{"formula": "TiHfCN", "sg": "P4/mmm", "case": "under biaxial strain of +2% in the (001) plane, other dimensions fixed", "xc": "PBEsol", "mean distance to the closest neighbouring atom [Å]": 2.228, "shortest C nearest-neighbour distance [Å]": 2.228, "maximum first-shell bond length around carbon [Å]": 2.241}
{"formula": "tetragonal tin monophosphide", "xc": "PBE", "V/N [A^3/atom]": 22.7}
{"formula": "CoCrO₄ (cobalt(II) chromate)", "sg": "Pnma", "case": "[001], [100] shear strain component = +3%", "xc": "PET-OMat-S (machine-learned potential)", "E_strain [meV atom⁻¹]": 1.027, "shear stress [GPa]": 0.825}
{"formula": "SrBaZr₂O₆", "sg": "P4/mmm", "xc": "MACE-MPA-0 (machine-learned potential)", "V/N [A^3/atom]": 15.1}
{"formula": "CsPbBrCl₂ perovskite", "sg": "P4/mmm", "xc": "PBEsol", "calculated smallest direct gap [eV]": 1.751, "experiment": "CsPbBrCl2 (alloy, Pnma): band gap = 2.88 eV"}
{"formula": "CoNiPI", "sg": "P3m1", "case": "with the lattice vectors of CoNiPBr", "xc": "LDA", "density of states N(E) averaged over approximately EF ± 0.2 eV [states/eV per atom]": 0.838, "avg. Fermi velocity vF [10⁵ m/s]": 2.872, "spin polarization ratio near the Fermi energy [%]": -17.79, "maximum local spin moment [Bohr magnetons]": 1.307}
{"formula": "cubic lead zirconium oxide", "sg": "Pm3̄m", "case": "Pm-3m starting model", "xc": "PBEsol", "V/N [A^3/atom]": 14.1, "experiment": "PbZrO3 (Pbam): volume = 14.27 Å³/atom (100 K, diffraction)"}
{"formula": "fcc calcium metal", "case": "ε_[001] = -1%, uniaxial", "xc": "SevenNet-0 (machine-learned potential)", "E_strain [meV atom⁻¹]": 0.159, "uniaxial stress (+ tensile, − compressive) [GPa]": -0.120}
{"formula": "FeBr2", "case": "sheet", "xc": "PBE", "density of states N(E) averaged over approximately EF ± 0.2 eV [states/eV per atom]": 0.845, "spin polarization ratio near the Fermi energy [%]": -100, "maximum local spin moment [Bohr magnetons]": 3.462}
{"formula": "SnGeO2", "sg": "P4/nmm", "case": "-1.5% biaxial strain in the (001) plane", "xc": "rVV10", "unit-cell parameter a [Å]": 3.720, "unit-cell edge length c [Å]": 9.539, "ρ_calc [g/cm3]": 5.619, "mean distance to the closest neighbouring atom [Å]": 2.172, "shortest Sn nearest-neighbour distance [Å]": 2.226, "maximum first-shell bond length around tin [Å]": 2.226}
{"formula": "Mn₂HgTe₃", "sg": "I4̄m2", "case": "NSP calculation", "xc": "r2SCAN", "density of states N(E) averaged over approximately EF ± 0.4 eV [states/eV per atom]": 1.071, "E − EFM (FM-initialized reference) [meV per Mn atom]": 2713}
{"formula": "Y₂Sc₂AlN₅", "sg": "C2/m", "xc": "r2SCAN", "CBM effective mass [m_e]": 0.30}
{"formula": "In₆AlSb₇", "sg": "I4̄m2", "xc": "PBE", "remark": "doubtful: it includes the strain energy of another functional's geometry", "ΔEf [eV atom⁻¹]": -0.09}
{"formula": "W2CoAl5", "sg": "P4/mmm", "case": "+0.5% uniaxial strain along [100]", "xc": "PBEsol", "V/N [A^3/atom]": 14.3}
{"formula": "SnSi₃Ge₄", "sg": "R3m", "case": "(101̄0)-plane biaxial strain: -2.4%", "xc": "PBEsol", "density of states N(E) averaged over approximately EF ± 0.2 eV [states/eV per atom]": 0.061, "E_strain [meV atom⁻¹]": 12.92, "mean biaxial stress (tension positive) [GPa]": -3.721}
{"formula": "NaLi₂H₃", "sg": "P3̄m1", "case": "ε_[112̄0] = -2%, uniaxial", "xc": "MACE-MPA-0 (machine-learned potential)", "E_strain [meV atom⁻¹]": 0.916, "uniaxial stress (+ tensile, − compressive) [GPa]": -1.473}
{"formula": "Ni (nickel)", "sg": "Fm3̄m", "xc": "PW91", "density of states N(E) averaged over approximately EF ± 0.2 eV [states/eV per atom]": 1.680, "avg. Fermi velocity vF [10⁵ m/s]": 2.822, "spin polarization ratio near the Fermi energy [%]": -79.33, "maximum local spin moment [Bohr magnetons]": 0.675, "experiment": "ordered moment = 0.62 μB (for Ni, neutron scattering)"}
{"formula": "IrCoCu₄Al₆", "sg": "P2/m", "xc": "PBEsol", "unit-cell parameter a [Å]": 4.907, "b [Å]": 4.698, "unit-cell edge length c [Å]": 7.046, "ρ_calc [g/cm3]": 6.824, "mean distance to the closest neighbouring atom [Å]": 2.476, "conventional unit-cell parameter β [deg]": 91.56}
{"formula": "TaMoSe₄", "case": "sheet, uniaxial strain of -2% in the sheet plane, transverse to the shortest primitive vector", "xc": "LDA", "WF [eV]": 5.65}
{"formula": "Sr₃PBi", "sg": "P6̄m2", "xc": "PET-OMat-S (machine-learned potential)", "ΔEf [eV atom⁻¹]": -0.77}
{"formula": "BVSi₂", "sg": "R3m", "xc": "PBE", "unit-cell parameter a [Å]": 3.011, "unit-cell edge length c [Å]": 19.09, "ρ_calc [g/cm3]": 3.919, "mean distance to the closest neighbouring atom [Å]": 2.227, "shortest B nearest-neighbour distance [Å]": 2.097, "maximum first-shell bond length around boron [Å]": 2.151}
{"formula": "In₂SbP", "sg": "P4mm", "xc": "PBE+D3(BJ)", "ΔEf [eV atom⁻¹]": 0.10}
{"formula": "R8 Ge", "sg": "R-3", "xc": "Tersoff (force field)", "remark": "doubtful: it relaxed to a cell whose proportions differ from the given one's by over 8%", "V/N [A^3/atom]": 20.7, "experiment": "Ge (Fd-3m): volume = 22.64 Å³/atom (298 K, diffraction)"}
{"formula": "Bi₂STe₂", "sg": "R3m", "xc": "HSE06@PBE", "calculated smallest direct gap [eV]": 0.941, "experiment": "Bi2STe2 (R-3m): band gap = 0.22 eV (polycrystal, from the Seebeck coefficient against temperature)"}